Simulation summary

Task: estimate the revTPSS result for Ga2PSb (P-4m2, No. 115) (cell parameters taken from In2PSb).
Answer: calculated bandgap 0.0 eV

Q: What does GW (G0W0@PBE) give for rock-salt CaS (Fm-3m, No. 225) (under uniaxial strain of +2.4% in the [001] direction, other dimensions fixed)?
A: The calculated bandgap is 4.1 eV.
In the lab, unstrained CaS (Fm-3m) shows a band gap of 4.43 eV.

Q: What does PW91+SOC give for antifluorite SnMg2 (ε_biax = +2% in the (001) plane)?
A: The calculated bandgap is 0.0 eV.
In the lab, unstrained SnMg2 (Fm-3m) shows a band gap of 0.36 eV (indirect).

Task: estimate the PBEsol+D3(BJ) result for Be2CaP2 (P-3m1, No. 164).
Answer: calculated bandgap 0.6 eV

Q: What does GW (G0W0@PBE) give for rock-salt BaS (Fm-3m, No. 225) (ε_biax = -1% in the (001) plane)?
A: The calculated bandgap is 3.5 eV.
Experiment gives unstrained BaS (Fm-3m) a band gap of 4.0 eV.

Q: What does GGA-PBEsol give for Mg6CdIn (P-6m2)?
A: The calculated bandgap is 0.0 eV.

Q: What does LDA (VWN) give for diamond cubic Sn (ε_biax = +4.5% in the (001) plane)?
A: The calculated bandgap is 0.0 eV.
When unstrained Sn (α (gray tin), Fd-3m) is measured, the band gap is 0.0 eV (zero-gap).

Q: What does rSCAN give for CaMgO2 (R-3m, No. 166)?
A: The calculated bandgap is 5.0 eV.